Computed values

HSE06 run on triclinic NiAsO2 (P1, triclinic) (remark: not the ground state) finished: calculated largest energy gap near the Fermi level = 2.071 eV, calculated highest occupied to lowest unoccupied eigenvalue gap = 2.071 eV, maximum atom-resolved spin moment = 1.733 μ_B
GW (G0W0 from HSE06) run on triclinic Cd4Hg3SeTe6 (P1, triclinic), neutral Te vacancy (VTe) (site 1 of 6), 28-atom host supercell finished: calculated largest energy gap near the Fermi level = 1.293 eV, calculated highest occupied to lowest unoccupied eigenvalue gap = 1.293 eV
DD-r2SCANH run on rhombohedral MgCd3SeTe3 (R3m, rhombohedral), neutral native Cd interstitial (Cd_i), 32-atom host supercell (remark: doubtful) finished: calculated largest energy gap near the Fermi level = 0.581 eV
BEEF-vdW run on Mg3Zn4Se7 (R3m), neutral Zn vacancy (site 4 of 4), 42-atom cell (remark: doubtful) finished: calculated largest energy gap near the Fermi level = 1.388 eV
ωB97X run on Mg2AgGaTe4 (I-42m) finished: calculated largest energy gap near the Fermi level = 6.460 eV, calculated highest occupied to lowest unoccupied eigenvalue gap = 6.460 eV
LDA run on YSc2N3 (Cmcm), S substituting for N (next to 4 Sc and 1 Y), 1 in 18 finished: calculated largest energy gap near the Fermi level = 0.476 eV, calculated highest occupied to lowest unoccupied eigenvalue gap = 0.000 eV
r²SCAN run on eldfellite (NaFeS2O8), Ru incorporated on the Fe sublattice (RuFe), substituted fraction x = 1/4 (remark: not the ground state) finished: calculated largest energy gap near the Fermi level = 0.469 eV, calculated highest occupied to lowest unoccupied eigenvalue gap = 0.019 eV
HSE06 run on BaSrAl4O8 (P-31m), neutral Sr interstitial, 42-atom cell finished: calculated largest energy gap near the Fermi level = 5.475 eV, calculated highest occupied to lowest unoccupied eigenvalue gap = 0.691 eV
mBEEF run on triclinic CdGe2O5 (P-1, triclinic), Bi incorporated on the Cd sublattice (BiCd), substituted fraction x = 1/4 finished: calculated largest energy gap near the Fermi level = 2.702 eV, calculated highest occupied to lowest unoccupied eigenvalue gap = 0.000 eV
HSE06 run on TlBC4N4 (C2/c), Ge substituting for C, 1 in 16 finished: calculated largest energy gap near the Fermi level = 3.817 eV, calculated highest occupied to lowest unoccupied eigenvalue gap = 3.817 eV
LDA run on tetragonal Rb4IrO4 (I4/m, tetragonal) (remark: not the ground state; doubtful) finished: calculated largest energy gap near the Fermi level = 0.324 eV
r2SCAN+rVV10 run on CrZnSF5 (P1), Al substituting for Zn (4-fold site), 1 in 4 finished: calculated largest energy gap near the Fermi level = 1.145 eV, calculated highest occupied to lowest unoccupied eigenvalue gap = 1.145 eV
HSE06 run on rhombohedral LiN3 (R-3m, rhombohedral), O incorporated on the N sublattice (ON) (1-fold site), substituted fraction x = 1/24 (remark: doubtful: the cell's symmetry or starting geometry may have kept it from a lower structure) finished: calculated largest energy gap near the Fermi level = 3.160 eV, calculated highest occupied to lowest unoccupied eigenvalue gap = 0.980 eV, maximum atom-resolved spin moment = 0.376 μ_B
r²SCAN run on monoclinic ZrVSi2O7 (C2, monoclinic) finished: calculated largest energy gap near the Fermi level = 1.396 eV, calculated highest occupied to lowest unoccupied eigenvalue gap = 1.396 eV
SCAN+rVV10 run on trigonal TiSn4S2Se8 (P3m1, trigonal), neutral S-on-Se antisite (SSe) (site 4 of 8), 45-atom host supercell finished: calculated largest energy gap near the Fermi level = 0.331 eV, calculated highest occupied to lowest unoccupied eigenvalue gap = 0.331 eV
LDA run on Cd5ZnS5Te (Cm), Cl substituting for S (site 3 of 5), 1 in 15 finished: calculated largest energy gap near the Fermi level = 0.315 eV, calculated highest occupied to lowest unoccupied eigenvalue gap = 0.000 eV
HISS run on Pb3Sn2S4Se (Imm2), neutral Sn vacancy (site 2 of 2), 30-atom cell finished: calculated largest energy gap near the Fermi level = 0.364 eV, calculated highest occupied to lowest unoccupied eigenvalue gap = 0.364 eV
M06 run on zircon-type YVO4 finished: calculated largest energy gap near the Fermi level = 5.166 eV, calculated highest occupied to lowest unoccupied eigenvalue gap = 5.166 eV [expt.: band gap = 3.8 eV (zircon, single crystal, optical absorption and reflectance)]
AM05 run on chalcopyrite ZnSiAs2 (I-42d, tetragonal), Sb incorporated on the Zn sublattice (SbZn), substituted fraction x = 1/16 finished: calculated largest energy gap near the Fermi level = 0.267 eV, calculated highest occupied to lowest unoccupied eigenvalue gap = 0.000 eV [expt.: undoped ZnSiAs2 (chalcopyrite, I-42d): band gap = 1.7 eV (298 K)]
r²SCAN run on orthorhombic Ta2O5 (Pbam, orthorhombic), neutral O vacancy (VO) (site 1 of 3), 28-atom host supercell finished: calculated largest energy gap near the Fermi level = 2.712 eV, calculated highest occupied to lowest unoccupied eigenvalue gap = 0.518 eV [expt.: undoped Ta2O5 (orthorhombic): band gap = 4.1 eV]
r²SCAN run on orthorhombic InGaPSb (I212121, orthorhombic), neutral Ga-on-Sb antisite (GaSb), 32-atom host supercell finished: calculated largest energy gap near the Fermi level = 0.370 eV, calculated highest occupied to lowest unoccupied eigenvalue gap = 0.000 eV
r2SCANh run on orthorhombic Sr2SnSe4 (Ama2, orthorhombic) finished: calculated largest energy gap near the Fermi level = 2.994 eV, calculated highest occupied to lowest unoccupied eigenvalue gap = 2.994 eV
r2SCAN+D3(BJ) run on hexagonal YSeF (P63/mmc, hexagonal), Te incorporated on the Se sublattice (TeSe), substituted fraction x = 1/18 finished: calculated largest energy gap near the Fermi level = 2.127 eV, calculated highest occupied to lowest unoccupied eigenvalue gap = 2.127 eV
HSE06 run on YSc6InN8 (R3m), neutral N vacancy (site 1 of 8), 48-atom cell finished: calculated largest energy gap near the Fermi level = 0.571 eV, calculated highest occupied to lowest unoccupied eigenvalue gap = 0.000 eV
DD-RSH-CAM run on orthorhombic Li2MgBr4 (Cmmm, orthorhombic) finished: calculated largest energy gap near the Fermi level = 7.303 eV, calculated highest occupied to lowest unoccupied eigenvalue gap = 7.303 eV
r²SCAN run on triclinic Pb7Se6Te (P-1, triclinic) finished: calculated largest energy gap near the Fermi level = 0.663 eV, calculated highest occupied to lowest unoccupied eigenvalue gap = 0.663 eV
HISS run on trigonal Al4PAsSb2 (P3m1, trigonal), Ga incorporated on the Al sublattice (GaAl) (next to 1 As and 3 Sb), substituted fraction x = 1/36 finished: calculated largest energy gap near the Fermi level = 1.367 eV, calculated highest occupied to lowest unoccupied eigenvalue gap = 1.367 eV
DSH run on Rh2O3(II)-type Al2O3, Br incorporated on the O sublattice (BrO) (site 1 of 2), substituted fraction x = 1/24 (remark: doubtful: a hybrid seldom loses a moment, so this one has probably kept a false state from its start) finished: calculated largest energy gap near the Fermi level = 5.101 eV, calculated highest occupied to lowest unoccupied eigenvalue gap = 0.000 eV, total spin moment per cell = 0.000 μ_B, maximum atom-resolved spin moment = 0.000 μ_B [expt.: undoped Al2O3 (phase not stated): band gap = 8.7 eV]
r2SCAN+rVV10 run on monoclinic SnGeO4 (C2/m, monoclinic), neutral native Ge interstitial (Ge_i), 36-atom host supercell finished: calculated largest energy gap near the Fermi level = 2.103 eV, calculated highest occupied to lowest unoccupied eigenvalue gap = 2.103 eV
AK13 run on monoclinic GeNO2 (Pm, monoclinic), neutral Ge vacancy (VGe) (site 1 of 2), 32-atom host supercell finished: calculated largest energy gap near the Fermi level = 2.081 eV, calculated highest occupied to lowest unoccupied eigenvalue gap = 1.310 eV
rMS-RPBEl run on monoclinic Sc5In3N8 (P2/m, monoclinic) finished: calculated largest energy gap near the Fermi level = 1.161 eV, calculated highest occupied to lowest unoccupied eigenvalue gap = 1.161 eV
DD-r2SCANH run on hexagonal AgAlO2 (P63/mmc, hexagonal), Cr incorporated on the Ag sublattice (CrAg), substituted fraction x = 1/8 finished: calculated largest energy gap near the Fermi level = 1.299 eV, calculated highest occupied to lowest unoccupied eigenvalue gap = 1.299 eV, total spin moment per cell = 5 μ_B, maximum atom-resolved spin moment = 4.134 μ_B [expt.: undoped AgAlO2 (Pna21): band gap = 2.95 eV (powder)]